Computed values

r2SCAN+rVV10 gives Ba2N in R3m an atomic volume of 33.4 Å3/atom. Measurements on Ba2N (R-3m) find a volume of 35.03 Å³/atom (293 K, diffraction). r2SCAN predicts that Co7Al11 in R-3m (remark: the magnetic order is undecided) has a largest local moment of 0.54 μ_B, a saturation magnetisation μ_0M_s of 0.00 T, an absolute spin polarisation at the Fermi level of 0.00 % and an energy by which FM order is favored over the best competing order of -1 meV per magnetic atom. HSE06 predicts that Hf4Zr3SbO16 in P1 has a calculated Eg of 1.96 eV. r2SCAN+rVV10 predicts that ZnGaIO6 in P321 has a shear modulus of 77 GPa and a Young's modulus of 202 GPa. r2SCAN+rVV10 gives CsZrTe2 in R-3m a mass per unit volume of 5.81 g/cm^3, an energy above the lowest-energy combination of other phases of 53 meV atom⁻¹, a cohesive energy of the solid of 4.11 eV atom⁻¹ and a density of states at the Fermi level of 0.55 per eV per atom. r2SCAN+rVV10 predicts that RaHgSe in P4/nmm has a mass per unit volume of 8.10 g/cm^3 and a cohesive energy of the solid of 3.09 eV atom⁻¹. r2SCAN gives MgNi6SnN2 in Fm-3m a mass per unit volume of 7.82 g/cm^3, an energy above the lowest-energy combination of other phases of 70 meV atom⁻¹, a cohesive energy of the solid of 4.39 eV atom⁻¹ and a density of states at the Fermi level of 0.33 per eV per atom. r2SCAN predicts that Ti6Sn3C4 in P-6m2 has an atomic volume of 14.2 Å3/atom. r2SCAN gives the (10-12) surface plane of NbP in P63/mmc a specific surface energy of 1.11 J m-2. r2SCAN gives MnHf29N40 in C2/m (remark: the magnetic order is undecided) a largest local moment of 2.77 μ_B, a saturation magnetisation μ_0M_s of 0.04 T and an energy by which FM order is favored over the best competing order of 0.0 meV per magnetic atom. r2SCAN gives Co2CuTe in P-3m1 an atomic volume of 17.5 Å3/atom. r2SCAN gives La2NiAg2 in I4/mmm a mass per unit volume of 7.93 g/cm^3, an energy above the lowest-energy combination of other phases of 86 meV atom⁻¹, a cohesive energy of the solid of 3.86 eV atom⁻¹ and a density of states at the Fermi level of 0.67 per eV per atom. HSE06 gives RbAsS3 in Immm a calculated Eg of 2.22 eV. LDA gives Sc2SeS in R-3m an atomic volume of 17.8 Å3/atom. r2SCAN predicts that SrSi7P10 in P1 has a calculated Eg of 1.01 eV. r2SCAN gives Sc6Hf7Ti3AsTe31 in P3m1 a calculated Eg of 0.00 eV. r2SCAN gives TiTaMo4 in P4/mmm a mass per unit volume of 10.60 g/cm^3, an energy above the lowest-energy combination of other phases of 12 meV atom⁻¹, a cohesive energy of the solid of 6.02 eV atom⁻¹ and a density of states at the Fermi level of 0.57 per eV per atom. r2SCAN predicts that MnFe4Co6Si in Immm has a formation enthalpy of -0.29 eV atom⁻¹. r2SCAN+rVV10 gives verbeekite (PdSe2) a shear modulus of 33 GPa and a Young's modulus of 84 GPa. derived from HSE06, and from the study of doping limits (r2SCAN, against HSE06's band edges) predicts that Li6CdGe3Te2S8 in C2 has an energy difference between the n-type and p-type doping limits of 0.60 eV. r2SCAN gives the (201) surface of ZrNi4As2 in P42/mnm an electron work function of 4.46 eV. r2SCAN+rVV10 gives Ca3Mg2As2Te2 in R-3m an atomic volume of 26.9 Å3/atom. HSE06 predicts that YAuTe2 in P3m1 has a calculated lowest direct bandgap of 1.09 eV and a calculated band gap including spin-orbit coupling of 0.88 eV. r2SCAN predicts that Pd3Au2Hg2Cd4 in I4/mmm has a net spin moment of 0.00 μB/atom.